calcium molybdate (space group P4/nbm)
functional: WC
remark: doubtful: it includes the strain energy of another functional's geometry
energy of formation: -2.6 eV/atom
experiment: CaMoO4 (I41/a): formation enthalpy = -1546 kJ/mol, or -2.671 eV/atom (298 K, Kubaschewski's thermochemical tables)